[PBE0@PBE] GeBi3SbSe7 (space group P3m1) (remark: doubtful: the step to a band edge, which was taken from another method's bands, may not hold here): computed smallest direct gap = 0.896 eV
[PBE0@PBE] zincblende ZnS, -0.8% [001] uniaxial strain: computed smallest direct gap = 3.888 eV; vs experiment: unstrained ZnS (zincblende, F-43m): band gap = 3.8 eV (direct)
[HSE06@PBE] LuInTa2O8 (space group P2), under biaxial strain of +3% in the (001) plane: computed smallest direct gap = 5.424 eV
[PBE0@PBE] Ga3Al2Sb5 (space group Imm2): computed smallest direct gap = 1.666 eV; vs experiment: Al0.4Ga0.6Sb (alloy, F-43m): band gap = 1.16 eV (300 K, cast ingot, p-type 8.6e17 to 2.8e18 cm-3, optical)
[LAK] SrPbSiGeO6 (space group Pmmm): computed smallest direct gap = 2.086 eV
[HSE06@PBE] MgZnO2 (space group R3m), +1% biaxial strain in the (0001) plane: computed smallest direct gap = 3.305 eV; vs experiment: MgZnO2 (alloy, P63mc): band gap = 4.5 eV (film)
[HSE06@PBE] CdZn7S6Te2 (space group P3m1): computed smallest direct gap = 0.994 eV
[PBE0+D3(BJ)] Zn2InAl3O8 (space group Cm): computed smallest direct gap = 4.579 eV
[r²SCAN] Zn7SeSTe5 (space group Cm): computed smallest direct gap = 1.493 eV
[r2SCAN+rVV10] MgZnNBr (space group R3m), P = 0.5 GPa: computed smallest direct gap = 1.752 eV
[GW (G0W0 from PBEsol)] Al3GaN4 (space group Pm-3m): computed smallest direct gap = 3.539 eV; vs experiment: Al3GaN4 (alloy, P63mc): band gap = 5.2 eV (film, doped, 295 K, photoluminescence)
[AM05] InAlPAs (space group R3m): computed smallest direct gap = 0.957 eV